Calculated properties

Q: What does PBEsol give for wurtzite InSb [P6$_3$mc, hexagonal]?
A: The theoretical density is 5.736 g cm⁻³, the average nearest-neighbour interatomic distance is 2.810 Å, the a-axis lattice constant is 4.580 Å, the unit-cell edge length c is 7.538 Å and the average distance from the Sb site to its 4 nearest neighbors is 2.812 Å.
As measured, InSb (P63mc) has a = 4.571, c = 7.522 Å (nanostructure, X-ray diffraction). As measured, InSb (zinc blende, F-43m) has a density of 5.789 g/cm³.

Task: estimate the PBE result for MgSnTe2 [P4/mmm].
Answer: theoretical density 5.507 g cm⁻³, average nearest-neighbour interatomic distance 3.104 Å, a-axis lattice constant 4.398 Å, unit-cell edge length c 6.209 Å and average distance from the Te site to its 6 nearest neighbors 3.108 Å

Task: estimate the PBEsol result for zinc selenide (ZnSe) (+1.5% (001) biaxial strain).
Answer: theoretical density 5.313 g cm⁻³, average nearest-neighbour interatomic distance 2.448 Å, min. Zn–1NN distance 2.448 Å, maximum first-shell Zn–neighbour separation r$_{max}$ 2.448 Å and strain along the (001) plane normal -1.838 %
In the lab, unstrained ZnSe (zincblende, F-43m) shows a density of 5.262 g/cm³.

Task: estimate the PBE result for half-Heusler CoSbZr.
Answer: theoretical density 7.979 g cm⁻³, average nearest-neighbour interatomic distance 2.639 Å, a-axis lattice constant 6.094 Å and average distance from the Sb site to its 4 nearest neighbors 2.639 Å
In the lab, it shows a = 6.068 Å (MgAgAs type (half-Heusler)).

Task: estimate the PBEsol result for bismuth cobalt iron oxide (Bi$_2$CoFeO$_6$) [R3, rhombohedral].
Answer: theoretical density 9.161 g cm⁻³, average nearest-neighbour interatomic distance 2.006 Å, a-axis lattice constant 5.447 Å, unit-cell edge length c 13.31 Å and average distance from the Co site to its 6 nearest neighbors 1.914 Å

Task: estimate the rVV10 result for PbGeO2 [P4/nmm].
Answer: theoretical density 7.153 g cm⁻³, average nearest-neighbour interatomic distance 2.202 Å, a-axis lattice constant 3.856 Å, unit-cell edge length c 9.738 Å and average distance from the Pb site to its 4 nearest neighbors 2.319 Å

Task: estimate the PBE result for strontium hafnium oxide (SrHfO$_3$) [R3m, rhombohedral].
Answer: theoretical density 7.278 g cm⁻³, a-axis lattice constant 5.864 Å, unit-cell edge length c 7.219 Å and average distance from the Hf site to its 6 nearest neighbors 2.079 Å
When SrHfO3 (perovskite) is measured, the density is 7.74 g/cm³ (from unit-cell volume).

Q: What does LDA give for Ga2AlN3 [P63mc]?
A: The theoretical density is 5.352 g cm⁻³, the average nearest-neighbour interatomic distance is 1.902 Å, the a-axis lattice constant is 3.130 Å and the unit-cell edge length c is 15.25 Å.

Task: estimate the rev-vdW-DF2 result for C$_2$HfSi [Pmm2, orthorhombic].
Answer: theoretical density 7.696 g cm⁻³, average nearest-neighbour interatomic distance 1.836 Å, a-axis lattice constant 2.650 Å, unit-cell parameter b 3.066 Å, unit-cell edge length c 6.124 Å and average distance from the Hf site to its 4 nearest neighbors 2.464 Å

Task: estimate the PBEsol result for PdPtSn2 [Pmn21].
Answer: theoretical density 11.70 g cm⁻³, average nearest-neighbour interatomic distance 2.659 Å, a-axis lattice constant 3.955 Å, unit-cell parameter b 6.109 Å, unit-cell edge length c 6.330 Å and average distance from the Pt site to its 10 nearest neighbors 2.887 Å

Task: estimate the PBEsol result for manganese platinum cobalt boride (MnPt$_2$CoB$_2$) [Cm, monoclinic].
Answer: theoretical density 13.68 g cm⁻³, average nearest-neighbour interatomic distance 2.106 Å, a-axis lattice constant 7.498 Å, unit-cell parameter b 4.513 Å, unit-cell edge length c 5.299 Å and β (conventional cell) 134.6 degrees

Task: estimate the r2SCAN result for defect pyrochlore AgO$_3$Ta (-2.4% (110) biaxial strain).
Answer: theoretical density 8.135 g cm⁻³, average nearest-neighbour interatomic distance 2.076 Å, min. O–1NN distance 1.945 Å, maximum first-shell O–neighbour separation r$_{max}$ 2.018 Å and strain along the (110) plane normal 2.145 %
Measurements on unstrained AgO3Ta (perovskite type) find a density of 9.244 g/cm³ (X-ray cell volume).